MnNb3O6 in C2/m; r2SCAN; heat of formation -2.52 eV/atom
BaYCuTe$_{3}$ in #63; r2SCAN+rVV10; electron effective mass for density of states calculations 0.58 m_0; density of states effective mass of holes m$_{dh}$ 0.54 m_0; smallest vertical gap to the next band up among states near the conduction band edge 0.39 eV; electron effective mass in the lightest direction 0.29 m_0; largest principal value of the conduction-band effective mass tensor 0.84 m_0; magnitude of the exchange splitting of the conduction band edge 0.00 eV
HgHf$_{4}$N$_{3}$ in #194; r2SCAN; net spin moment 0.00 μB per atom
Pd$_{6}$Ag$_{2}$S in #225; r2SCAN; bulk elastic modulus 145 GPa
LaNiAs in P63/mmc; r2SCAN; net spin moment 0.00 μB per atom
Li$_{2}$NiSiO$_{4}$ in #31; r2SCAN+U; heat of formation -2.38 eV/atom
Zr$_{3}$W(P$_{2}$O$_{7}$)$_{4}$ in #1; r2SCAN; mass density 3.26 g/cm3; formation energy with respect to competing phases 30 meV atom⁻¹; cohesive energy (E$_{coh}$) 5.96 eV/atom
Mg4V2O9 in P-3c1; r2SCAN+U; energy to create one oxygen vacancy on a crystal facet 3.57 eV
Ca$_{3}$EuO$_{4}$ in #123; the Hubbard-I limit (on PBEsol, with multiplets scaled to measurement); valence state of the f-block ion (Hubbard-I limit) 2
Bi2WO6 in C2/m, (20-1) surface; band alignment in G0W0 (on r2SCAN's bands); quasiparticle ionisation energy (IE) from G_0W_0 7.73 eV; depth of the G0W0 quasiparticle conduction band edge below the vacuum level 4.46 eV; VBO for holes coming from GaAs (G₀W₀, most stable face) 2.00 eV; minimum carrier injection barrier from GaAs in G0W0 -0.29 eV; ΔE$_{c}$ relative to GaAs (G0W0, most stable surface) -0.29 eV
spinel CdAl$_{2}$Se$_{4}$; r2SCAN+rVV10; mass density 5.05 g/cm3; formation energy with respect to competing phases 41 meV atom⁻¹; cohesive energy (E$_{coh}$) 3.71 eV/atom [observed: density = 5.13 g/cm³ (spinel, high-pressure phase, made at 4.5 GPa and 400 C, X-ray density)]
2H-WS$_{2}$; r2SCAN+rVV10; mass density 7.57 g/cm3; formation energy with respect to competing phases -916 meV atom⁻¹; cohesive energy (E$_{coh}$) 5.77 eV/atom [observed: density = 7.4 g/cm³, cohesive energy = 5.71 eV per atom (heats of formation)]
Sr$_{24}$Sb$_{8}$(BTeO$_{2}$)(BO$_{3}$)$_{7}$ in #38; r2SCANh; theoretical band gap E$_{g}$ 2.77 eV
Tl$_{2}$Ag$_{2}$GeTe$_{4}$ in #42; evGW0 from r2SCAN; lowest direct quasiparticle bandgap at the evGW₀ level 1.01 eV
skippenite (Bi$_{2}$TeSe$_{2}$) in #166, Se$_\text{Bi}$; the study of a defect in HSE06 (with r2SCAN+rVV10's lattice and size correction); donor ionisation energy E$_{C}$ − E$_{D}$ calculated with HSE06 0.57 eV; defect acceptor ionization energy E$_{A}$ − E$_{V}$ calculated with HSE06 0.60 eV; HSE06 trap depth of the deepest defect level, relative to the nearest band edge 0.57 eV
Zr$_{3}$Mn$_{4}$Ge$_{4}$ in #71; r2SCAN; shear modulus 76 GPa; Young's modulus E 185 GPa